DFT results

We ran GFN1-xTB (tight binding) on SiGe [P-6m2] (-0.5% equibiaxial strain in (10-10)) (remark: without LO-TO splitting) and found that its highest zone-center phonon is 387 cm-1. Experiment gives Si0.5Ge0.5 (diamond-type random alloy, Fd-3m) a highest zone-centre phonon of 490 cm⁻¹ (film, 300 K, Raman scattering). We ran DFT-LDA on LiInO [P4/mmm] (-1.6% equibiaxial strain in (110)) and found that its volume is 12.5 Å³/atom.